Calculated properties

[revTPSS] bismuth-I: volume = 34.8 Å³/atom; vs measured: volume = 35.38 Å³/atom (diffraction)
[r2SCAN+rVV10] Ni₃Sn₄ (space group C2/m): elastic constant C33 = 195 GPa, elastic constant C44 = 71.5 GPa, elastic constant C66 = 53.0 GPa
[LDA] type-II clathrate Na₃Si₁₇: energy of formation = -0.03 eV/atom
[PBEsol] calcium magnesium metasilicate diopside: electronic permittivity = 3.06
[r2SCANh] gamma-copper(I) bromide: energy of formation = -0.44 eV/atom; vs measured: formation enthalpy = -104.3 kJ/mol (298 K)
[HSE06] tetragonal sodium thiophosphate (space group P-42₁c): calculated least direct gap = 3.44 eV; vs measured: band gap = 4.05 eV (powder, UV-vis diffuse reflectance)
[PBE+D3] monoclinic potassium chlorate: volume = 17.6 Å³/atom; vs measured: volume = 17.05 Å³/atom (diffraction)
[HSE06+D3] antifluorite magnesium stannide: energy of formation = -0.26 eV/atom; vs measured: formation enthalpy = -76.57 kJ/mol
[r2SCANh] pyrochlore lanthanum hafnate (space group Fd-3m) (remark: without LO-TO splitting): top optical phonon = 765 cm-1; vs measured: highest zone-centre phonon = 755 cm⁻¹ (pyrochlore, powder, highest Raman-active mode, F2g, Raman spectroscopy)
[RPBE] marokite (CaMn₂O₄): lattice constant a = 3.332 Å, lattice constant b = 10.293 Å, lattice constant c = 9.775 Å; vs measured: a = 3.147, b = 9.953, c = 9.672 Å (20 K, diffraction, on the paper's own axes)
[RPBE] sulvanite Cu3VS4 (space group P-43m): lattice constant a = 5.527 Å; vs measured: a = 5.37 Å (cubic, primitive cell)
[HSE06] α-alumina (space group R-3c): calculated least direct gap = 8.13 eV; vs measured: band gap = 8.8 eV (α, direct)
[r2SCAN+rVV10, corrected for spin-orbit coupling] elpasolite cesium silver bismuth bromide: energy of formation = -1.26 eV/atom
[PBE+D3] sursassite Mn₂Al₃Si₃O₁₁(OH)₃ (remark: D3 may have made this false): isotropic shear modulus = 77.6 GPa, isotropic Young's modulus = 196 GPa, isotropic Poisson's ratio = 0.262, elastic constant C11 = 218 GPa, elastic constant C12 = 89.9 GPa, elastic constant C13 = 81.8 GPa
[B3LYP] Rh₂Si (space group Pnma): spin moment of Rh = 0.20 μB
[r2SCAN] Zr2Co (space group I4/mcm): lattice constant c = 5.599 Å; vs measured: a = 6.367, c = 5.513 Å (CuAl2 type)
[PBEsol] KSb5S8 (space group Pc): volume = 24.9 Å³/atom
[LAK] La₃Ni (space group Pnma): lattice constant a = 7.360 Å, lattice constant b = 10.689 Å, lattice constant c = 6.863 Å
[rVV10] Lu5Si3 (space group P63/mcm): volume = 22.6 Å³/atom; vs measured: volume = 22.35 Å³/atom (diffraction)
[PBE] Ba₂GdInTe₅ (space group Cmc2₁): volume = 37.5 Å³/atom; vs measured: volume = 35.32 Å³/atom (153 K, diffraction)
[RPBE] nickel chromite (space group Fd-3m): energy of formation = -1.48 eV/atom; vs measured: formation enthalpy = -1375.7 kJ/mol (cubic, 298 K)
[vdW-DF2] B2 YAg: lattice constant a = 3.722 Å; vs measured: a = 3.62 Å (CsCl type, 298 K)
[HSE06] AuTeI (space group P21/c): volume = 36.7 Å³/atom; vs measured: volume = 32.36 Å³/atom (diffraction)
[LAK] K3B6O10Br (space group R3m), on the r2SCAN structure: calculated band gap = 5.83 eV